DFT results

Compound, Space group, System, Method, Remark, V/N [Å³ per atom], measured
Mn6AgAlC2, "P4/mmm, No. 123", -, r²SCAN, doubtful, 12.7, -
Pr11Ni4In9, "Cmmm, No. 65", -, PBE, -, 26.5, -
InAlO3, "R3m, No. 160", -2.25% (10-10) biaxial strain, PBE, -, 11.0, -
wurtzite zinc telluride, -, -, PET-OMat-S (machine-learned potential), -, 29.6, volume 27.59 Å³/atom (diffraction)
HgZn3S3Se, "P3m1, No. 156", -, PET-OMat-S (machine-learned potential), -, 22.6, -
MoSnS3Se, "Pm, No. 6", -, rVV10, -, 22.6, -
α2-Ti3Ga, -, +1.5% axial strain in the [11-20] direction, PBEsol, -, 15.8, unstrained Ti3Ga (P63/mmc): volume 16.54 Å³/atom (diffraction)
HgZnS2, "P3m1, No. 156", at 1 GPa, PET-OMat-S (machine-learned potential), -, 23.0, -